PET-MAD-S 1.6 (machine-learned potential) run on Rh2PdAl (I4/mmm, No. 139) finished: average volume per atom = 14.0 Å³ per atom
AM05 run on rock-salt zinc oxide, (110) in-plane biaxial strain of +0.75% finished: average volume per atom = 9.8 Å³ per atom [observed: unstrained ZnO (P63mc): volume 11.80 Å³/atom (diffraction)]